Computed values

formula	symmetry	system	theory	computed band gap [eV]	experiment
MgZnO<sub>2</sub>	#156	under uniaxial strain of -3% in the [0001] direction	GW (G0W0 from PBE)	3.62	Mg0.5Zn0.5O (alloy): band gap = 4.5 eV (film)
Sn<sub>2</sub>SSe	#26	-	HSE06	0.98	-
Mg<sub>5</sub>S<sub>3</sub>Se<sub>2</sub>	#160	-	PBEsol	2.68	-
tungsten sulfoselenide (WSeS)	#187	-	HSE06	1.10	WSeS (P3m1): optical gap = 1.9 eV (film, 1 layer, 0 K, photoluminescence)
PbGeP<sub>2</sub>	#156	-3.6% (0001) biaxial strain	r²SCAN+D3(BJ)	0.00	-
2H-silicon carbide	-	wurtzite input cell	WC	2.19	band gap = 3.2 eV (2H)
YSc<sub>3</sub>AlN<sub>5</sub>	#160	-	HSEsol	1.01	-
Sc<sub>2</sub>InAlN<sub>4</sub>	#8	-	GW (G0W0 from PBEsol)	2.42	-
VNbSe<sub>4</sub>	#187	-	r2SCAN	0.00	-
Ba<sub>2</sub>TiSnO<sub>6</sub>	#123	+1% (001) biaxial strain	HSE06	2.92	-
hafnium titanate (HfTiO<sub>4</sub>)	#113	under uniaxial strain of +1% in the [100] direction	PBEsol	2.27	HfTiO4 (orthorhombic, Pbcn): optical gap = 3.42 eV (film, as deposited, indirect allowed transition, XPS Hf:Ti 0.48:0.52, optical absorption)
Sb<sub>8</sub>Te<sub>3</sub>Se<sub>9</sub>	#6	under uniaxial strain of +1% in the [010] direction	r²SCAN+D4	0.63	-
half-Heusler YNiBi	#216	+1.5% (001) biaxial strain	GW (G0W0 from PBE)	0.67	-
hexagonal dinickel silicide	-	-	WC	0.00	Ni2Si (Pnma): band gap = 0 eV (metallic, no gap)
Mn<sub>3</sub>Sn	#194	in the ferromagnetic phase	revTPSS	0.00	-
CaF2	Fm-3m	-1.2% biaxial strain in the (001) plane	GW (G0W0 from PBE)	10.68	unstrained CaF2 (Fm-3m): band gap = 12.1 eV (bulk)
Y<sub>3</sub>TlZnP<sub>4</sub>	#215	+1.6% biaxial strain in (001), no Poisson relaxation	r2SCAN	1.27	-
rock-salt lithium bromide	#225	-	SCAN	5.87	band gap = 7.9 eV
MnCoPt<sub>3</sub>Fe<sub>3</sub>	#115	-	r2SCAN	0.00	-
yttrium niobate (YNbO<sub>4</sub>)	#65	-	HSE06@PBE	4.29	YNbO4 (C2/c): optical gap = 4.3 eV (luminescence excitation spectrum)
BaCaZr<sub>2</sub>O<sub>6</sub>	#65	-	PBE0	5.39	-
D023 zirconium trialuminide	#139	+2% biaxial strain in (001), no Poisson relaxation	PBEsol	0.00	unstrained ZrAl3 (tetragonal, I4/mmm): band gap = 0 eV (a metal, no gap)
Sc<sub>3</sub>InAl<sub>2</sub>N<sub>6</sub>	#99	+1.6% biaxial strain in (001), no Poisson relaxation	AM05	0.39	-
beta-quartz silica	-	-	r2SCAN	5.97	SiO2 (amorphous, fused silica): band gap = 9.0 eV (298 K)